{"compound": "Mn₃Rh₁₃", "space_group": "Amm2", "method": "r2SCAN+DMFT at 600 K with a fixed double counting", "sensitivity of the electrical resistivity to a factor-of-ten decrease in the assumed scattering rate [%]": 25, "thermoelectric power factor S²σ of the paramagnetic phase at 600 K from DMFT [μW/(cm K²)]": 0.1, "κel (DMFT, PM phase, T = 600 K) [W m-1 K-1]": 44.5}
{"compound": "AcGaO₃", "space_group": "Pm3̄m", "method": "r2SCAN", "density [g/cm³]": 9.33, "E_hull (compound itself excluded from the hull) [meV/atom]": -43, "cohesive energy Ec [eV per atom]": 5.94}
{"compound": "BaMgZn₂", "space_group": "Pnma", "method": "isotropic Eliashberg theory in r2SCAN", "isotropic Eliashberg Tc [K]": 0.8}
{"compound": "half-Heusler RhSnTa", "method": "Boltzmann equation in r2SCAN", "relative coherence contribution to the lattice thermal conductivity at 300 K (BTE, r2SCAN) [%]": 0.41, "highest-to-lowest directional ratio of lattice thermal conductivity κl at 300 K obtained by solving the BTE with r2SCAN force constants": 1.00, "lattice thermal conductivity along the least conductive direction at 300 K (BTE, r2SCAN) [W m-1 K-1]": 19.14, "mean fractional phonon linewidth at T = 300 K from r²SCAN Boltzmann transport calculations [%]": 0.56, "average lattice thermal conductivity at 300 K (r2SCAN) [W m-1 K-1]": 19.1}
{"compound": "CrB-type AlHf", "method": "r2SCAN", "bulk modulus [GPa]": 124}
{"compound": "Sc5Si6", "space_group": "Cmmm", "method": "r2SCAN", "shear modulus [GPa]": 70, "elastic modulus [GPa]": 172}
{"compound": "Sn₃Te", "space_group": "P4/mmm", "system": "(110)-oriented surface", "method": "r2SCAN+rVV10", "E_vac − EF [eV]": 4.10}
{"compound": "ordered In₀.₅Al₀.₅Sb", "space_group": "P4̄m2", "method": "a calculation of effective masses (r2SCAN on HSE06's structure, without spin-orbit coupling)", "conduction-band density of states effective mass [mₑ]": 0.15, "hole density-of-states effective mass [mₑ]": 0.73, "average hole effective mass [mₑ]": 0.32, "closest approach in energy of the next band to the lowest conduction band in the vicinity of the CBM [eV]": 0.31, "electron effective mass in the lightest direction [mₑ]": 0.11, "maximum directional electron effective mass [mₑ]": 0.13}
{"compound": "PdSbZr", "space_group": "Pnma", "system": "(112)-oriented surface", "method": "PBEsol", "E_vac − EF [eV]": 4.39}
{"compound": "Ba₃BiO", "space_group": "Pm3̄m", "method": "Eliashberg theory (on r2SCAN's linear response, with PBEsol's spin-orbit correction)", "electronic heat capacity coefficient calculated with r2SCAN, after any correction for spin-orbit interaction [mJ/(mol K²)]": 9.45, "anisotropic Eliashberg Tc with the r2SCAN functional (incl. SOC correction, if any) [K]": 0.2, "λ": 0.41, "isotropic Eliashberg Tc [K]": 0.2, "clean-limit London penetration depth (r2SCAN, with any spin-orbit correction) [nm]": 70, "ξ0 (clean limit, r2SCAN + any SOC correction) [nm]": 2255}
{"compound": "CrV₄W", "space_group": "Cmmm", "method": "r2SCAN", "largest atom-resolved magnetic moment [Bohr magnetons]": 1.71, "net magnetization [T]": 0.00, "absolute spin polarisation at the Fermi level [%]": 0.00, "energy gain of the FM state over the most stable alternative spin configuration [meV per magnetic atom]": -18}
{"compound": "Ni₃O₁₆Sb₄Zn₃", "space_group": "P2₁/c", "method": "r2SCAN+U", "computed Eg (direct) [eV]": 1.21}
{"compound": "AlHf₂Tc", "space_group": "Fm3̄m", "method": "r2SCAN", "density [g/cm³]": 11.17, "E_hull (compound itself excluded from the hull) [meV/atom]": 100, "cohesive energy Ec [eV per atom]": 6.13, "DOS at the Fermi level [per eV per atom]": 0.38}
{"compound": "orthorhombic Ca₂Si", "system": "gap: HSE06, wavelength: 589, thickness: 500", "expt.": "Ca2Si (Pnma): refractive index 3.53 (film, transmission and reflection spectra)", "method": "an independent-particle absorption spectrum (r2SCAN, shifted to HSE06's gap)", "computed optical absorption edge minus bandgap [eV]": 0.40, "real refractive index (589 nm)": 4.56, "birefringence at 589 nm": 1.073}
{"compound": "half-Heusler ZrNiSn", "space_group": "F-43m", "expt.": "shear modulus 85 GPa (half-Heusler, isotropic polycrystal, printed as c44, RUS), Young's modulus 214 GPa (half-Heusler, polycrystal, PECS sintered, RUS)", "method": "r2SCAN", "shear modulus [GPa]": 81, "elastic modulus [GPa]": 202}
{"compound": "Mg₃Sc₂", "space_group": "I4/mmm", "system": "(001)-oriented surface", "method": "r2SCAN+rVV10", "E_vac − EF [eV]": 3.50}
{"compound": "inverse perovskite InNSc₃", "method": "linear response in r2SCAN", "λ": 0.17}
{"compound": "SrAgGe", "space_group": "P-6m2", "system": "(11-22) surface", "method": "r2SCAN", "E_vac − EF [eV]": 2.79}
{"compound": "AgO₂Sc", "space_group": "P6₃/mmc", "system": "temperature: 300, bands: hse06, carriers: holes, doping: 19", "method": "perturbation theory (r2SCAN)", "optical dielectric constant (AMSET input)": 5.4}
{"compound": "B₂CPd₂Y", "space_group": "I4/mmm", "method": "r2SCAN", "total magnetic moment per atom [μ_B/atom]": 0.00}
{"compound": "hawleyite (CdS)", "method": "r2SCAN+rVV10", "highest AO figure of merit for longitudinal acoustic waves [10⁻¹⁵ s³/kg]": 8.02, "Brillouin figure (n⁷p²/ρv)_max [10⁻⁹ m² s/kg]": 58.8, "dn_avg/dP [10⁻³ per GPa]": -2.06, "stress-optical constant C_max [per TPa]": 38.02}
{"compound": "NbSe₄Tl₃", "space_group": "I4̄3m", "method": "HSE06", "computed VBM–CBM gap [eV]": 2.61}
{"compound": "Co", "space_group": "Fm-3m", "expt.": "saturation magnetisation 1.759 T (γ); Co (cubic close-packed (fcc), nanocrystalline, Fm-3m): ordered moment 1.8 μB (film, 21.6 nm, for Co, 300 K, SQUID magnetometry)", "method": "r2SCAN", "largest atom-resolved magnetic moment [Bohr magnetons]": 1.95, "net magnetization [T]": 1.98, "absolute spin polarisation at the Fermi level [%]": 59, "energy gain of the FM state over the most stable alternative spin configuration [meV per magnetic atom]": 267}
{"compound": "antiperovskite CCo₃Sn", "space_group": "Pm3̄m", "method": "OFR2", "density [g/cm³]": 9.24, "DOS at the Fermi level [per eV per atom]": 0.66}